Benchmark for α-Zn2V2O7

Bulk modulus
- calculated, r²SCAN+rVV10: 61 GPa
- calculated, HSE06: 69 GPa
- calculated, r²SCAN+D4: 62 GPa
- calculated, r2SCAN: 62 GPa
- experiment: 58 GPa (powder, synchrotron XRD under pressure)

Static dielectric constant
- calculated, HSE06: 9.5
- calculated, PBEsol: 9.893
- calculated, r2SCAN: 9.429
- experiment: 9.67 (polycrystal, microwave dielectric measurement)